Simulation summary

[DFT-PBEsol] NiAs-type molybdenum mononitride, +0.5% [0001] uniaxial strain: mean atomic volume = 9.9 Å³/atom [expt.: unstrained MoN (P63mc): volume = 10.01 Å³/atom (diffraction)]
[SCAN] Ag₅InSn₂ in No. 25: mean atomic volume = 19.7 Å³/atom
[DFT-PBE] lead(II) chloride (PbCl₂) in No. 225: mean atomic volume = 29.3 Å³/atom [expt.: PbCl2 (Pnma): volume = 25.91 Å³/atom (diffraction)]
[PBE+D3] K₂Hg₂BiSb in No. 187, at 1 GPa (remark: doubtful: it relaxed to a cell whose proportions differ from the given one's by over 8%): mean atomic volume = 31.6 Å³/atom
[DFT-PBEsol] B₆N₅P in No. 8, +1% (010) biaxial strain: mean atomic volume = 6.9 Å³/atom
[DFT-PBEsol] WTiRu₂O₈ in No. 10, -1.5% [001] uniaxial strain: mean atomic volume = 10.6 Å³/atom
[DFT-PBE] KLaSn2O6 in Amm2, +1% biaxial strain in the (010) plane: mean atomic volume = 14.1 Å³/atom
[MS2] SrPd₂Ga₂ in No. 139: mean atomic volume = 20.0 Å³/atom
[DFT-PBE] SrInGe in Pnma, +3% uniaxial strain along [100]: mean atomic volume = 28.9 Å³/atom
[optB88-vdW] orthorhombic BaF2 in Pnma: mean atomic volume = 18.0 Å³/atom [expt.: BaF2 (Fm-3m): volume = 19.86 Å³/atom (diffraction)]
[DFT-PBE] CuAl₃ in No. 65: mean atomic volume = 15.2 Å³/atom
[DFT-PBEsol] beta′-AgZn, -1% [111] uniaxial strain: mean atomic volume = 15.1 Å³/atom [expt.: unstrained AgZn (Pm-3m): volume = 15.72 Å³/atom (diffraction)]
[DFT-PBEsol] HfW₂Mo₃N₆ in No. 164, +1.5% (112̄0) biaxial strain: mean atomic volume = 10.3 Å³/atom
[SevenNet-l3i5 (machine-learned potential)] KLaNbRuO6 in F-43m, +1.5% uniaxial strain along [111]: mean atomic volume = 13.1 Å³/atom
[PET-OMat-S (machine-learned potential)] In3AlSb4 in Pmm2: mean atomic volume = 34.8 Å³/atom
[DFT-r2SCAN] Nb₂AgCu₃ in No. 156: mean atomic volume = 14.9 Å³/atom
[DFT-PBEsol] GaAlPAs in R3m, -1% biaxial strain in the (11-20) plane: mean atomic volume = 21.2 Å³/atom
[DFT-PBE] germanium monosulfide (GeS) in No. 160, -0.75% (0001) biaxial strain: mean atomic volume = 21.0 Å³/atom [expt.: unstrained GeS (Pnma): volume = 20.54 Å³/atom (diffraction)]
[r2SCAN+D3(BJ)] aluminum nitride (AlN) in No. 187: mean atomic volume = 8.7 Å³/atom [expt.: AlN (P63mc): volume = 10.43 Å³/atom (diffraction)]
[CHGNet 0.3.0 (machine-learned potential)] Y₃AlO₆ in No. 146, +1.6% (0001) biaxial strain: mean atomic volume = 13.1 Å³/atom
[MEAM (force field)] MnFe₄ in No. 139, +2% (001) biaxial strain (remark: doubtful: it relaxed to a cell whose proportions differ from the given one's by over 8%): mean atomic volume = 12.0 Å³/atom
[PBE+D3(BJ)] ordered Ga₀.₅Al₀.₅Sb in No. 115: mean atomic volume = 28.9 Å³/atom
[PBE+D3(BJ)] AuBi₂ in No. 225: mean atomic volume = 28.3 Å³/atom
[GFN1-xTB (tight binding)] ordered In₀.₅Ga₀.₅N in No. 156, +1.2% [11̄00] uniaxial strain: mean atomic volume = 15.0 Å³/atom